orthorhombic GaB₅N₄As₂ (space group Amm2, No. 38) by GFN1-xTB (tight binding) => DOS within ~0.4 eV of E_F 0.120 states/eV per atom
α-LiAlO₂, +1.2% biaxial strain in the (0001) plane by DFT-PBEsol => average volume per atom 8 Å3/atom; vs experiment: unstrained LiAlO2 (P41212): volume 10.43 Å³/atom (345 K, diffraction)
hexagonal Fe₂S₃O₉ (space group P6₃/m, No. 176) by PBE+U => a-axis lattice constant 7.952 Å, c 7.367 Å
orthorhombic Ba₂ScTaO₆ (space group Pmm2, No. 25), -1% biaxial strain in the (010) plane by MACE-MPA-0 (machine-learned potential) => average volume per atom 14 Å3/atom
tetragonal PdNiGeSi (space group P4mm, No. 99) by SevenNet-0 (machine-learned potential) => average volume per atom 14 Å3/atom
wurtzite InN (space group P63mc), -3% biaxial strain in the (10-10) plane, other dimensions held by DFT-PBE => computed E_g 0.0 eV; vs experiment: unstrained InN (wurtzite, P63mc): band gap 0.69 eV (298 K)
brookite (TiO₂), +1.5% biaxial strain in the (100) plane by DFT-PBE => average volume per atom 11 Å3/atom; vs experiment: unstrained TiO2 (Pbca): volume 10.72 Å³/atom (diffraction)
monoclinic Cd₃ZnSe₂Te₂ (space group Cm, No. 8), -1% uniaxial strain along [001] by GLLB-SC => electron effective mass m* 0.09 mₑ
rhombohedral Eu₃PtPd₆B₂ (space group R-3m, No. 166) by PBE+U => maximum local spin moment 6.750 μB
Hf4CN2 (space group Cmme), at 10 GPa by revTPSS => DOS within ~0.4 eV of E_F 0.458 states/eV per atom
hexagonal NbP (space group P-6m2, No. 187) by DFT (LDA) => lowest Γ-point phonon frequency excluding acoustic modes (imaginary reported as negative) 348.8 1/cm
monoclinic Zn₈S₇Se (space group Pm, No. 6), +3% uniaxial strain along [010] by DFT-PBE => elastic strain energy 4.478 meV/atom, longitudinal stress in uniaxial tension (+) or compression (−) 2.439 GPa
orthorhombic TiMnO₄ (space group Cmmm, No. 65) by SevenNet-0 (machine-learned potential) => G_H 80.13 GPa, Hill-averaged Young's modulus 210.6 GPa
Mo4SSeTe6 (space group P3m1), +0.75% uniaxial strain along [11-20] by rev-vdW-DF2 => mean ε_trans -0.178 %
C40 WSi₂, -3.6% biaxial strain in the (0001) plane by optB88-vdW (remark: without LO-TO splitting) => maximum zone-center phonon frequency (no LO-TO splitting) 449 1/cm; vs experiment: WSi2 (I4/mmm): highest zone-centre phonon 450 cm⁻¹ (film, Raman scattering)
I-AuBr, +2% biaxial strain in the (110) plane, other dimensions held by PBE+D3(BJ) => mean clamped-ion dielectric constant 5.308
HfTa2C3 (space group Immm), -0.5% biaxial strain in the (001) plane by PET-OMAD-S (machine-learned potential) => elastic strain energy 0.968 meV/atom, mean in-plane stress σ_∥ (positive = tensile) -2.752 GPa
trigonal Zn₂SSe (space group P3m1, No. 156) by DFT-PBE (remark: without LO-TO splitting) => maximum zone-center phonon frequency (no LO-TO splitting) 287 1/cm
monoclinic IrCo₅ (space group C2/m, No. 12) by DFT (LDA) => total magnetic moment per atom 1.2 μB per atom
monoclinic IrNi₇Si₈ (space group Cm, No. 8), at 2 GPa by GFN1-xTB (tight binding) (remark: doubtful: it relaxed to a cell whose proportions differ from the given one's by over 8%) => average volume per atom 14 Å3/atom
BiSbBr₆, free-standing 2D crystal by DFT (LDA) (remark: without LO-TO splitting) => maximum zone-center phonon frequency (no LO-TO splitting) 207 1/cm
CdMgSSe (space group P3m1) by HSE06@PBE => computed minimum vertical band gap 2.111 eV
tetragonal PtSb₂ (space group I4/mmm, No. 139) by DFT-PBE => computed E_g 0.0 eV; vs experiment: PtSb2 (Pa-3): band gap 0.1 eV
orthorhombic WSnO₄, -2.4% biaxial strain in the (010) plane by DFT-r2SCAN => computed minimum vertical band gap 0.952 eV; vs experiment: unstrained WSnO4 (β, P213): optical gap 2.91 eV (powder, microcubes)
NaFeAlF6 (space group Imma) by DFT-r2SCAN => total magnetic moment per atom 0.0 μB per atom
monoclinic CoP₂O₆ (space group C2/c, No. 15) by DFT-PBEsol => total magnetic moment per atom 0.3 μB per atom
rhombohedral Al₂PAs (space group R3m, No. 160), +1.2% biaxial strain in the (0001) plane by DFT-PBEsol => a-axis lattice constant 3.989 Å, c 19.19 Å, mass density 3.012 g/cc, average nearest-neighbor distance ⟨d_NN⟩ 2.403 Å, minimum distance from P to its nearest neighbors 2.372 Å, largest P–ligand distance in the first coordination shell 2.416 Å
Al4TeSeS2 (space group P3m1), +1% biaxial strain in the (0001) plane by PBE+D3(BJ) (remark: without LO-TO splitting) => maximum zone-center phonon frequency (no LO-TO splitting) 463 1/cm
monoclinic ScInN₂ (space group Cm, No. 8), -2.25% uniaxial strain along [010], other dimensions held by DFT-PBE => longitudinal stress in uniaxial tension (+) or compression (−) -8.591 GPa
trigonal In₄Te₂SeS (space group P3m1, No. 156) by PBE+D3(BJ) => average nearest-neighbor distance ⟨d_NN⟩ 2.714 Å, a-axis lattice constant 4.134 Å, c 16.89 Å, average distance from the In site to its 4 nearest neighbors 2.740 Å
cubic BaSrHfSnO₆ (space group F-43m, No. 216) by TPSS => computed E_g 4.0 eV
hexagonal Li3P (space group P63/mmc) by DFT-PBEsol => average volume per atom 14 Å3/atom; vs experiment: volume 14.63 Å³/atom (167 K, diffraction)